First-principles data

1. CaLa2Hf (P-3m1): GGA-PBE volume 33 Å³/atom
2. Hf3Nb4 (Fmm2, no. 42), -1.5% uniaxial strain along [010]: GGA-PBE volume 20 Å³/atom
3. NaLiB2O4 (I-4, no. 82), -3.6% uniaxial strain along [110]: PET-OMat-S (machine-learned potential) volume 8 Å³/atom
4. scandium aluminate (R3m, no. 160): vdW-DF2 volume 11 Å³/atom; vs measured: ScAlO3 (Pnma): volume = 9.30 Å³/atom (293 K, diffraction)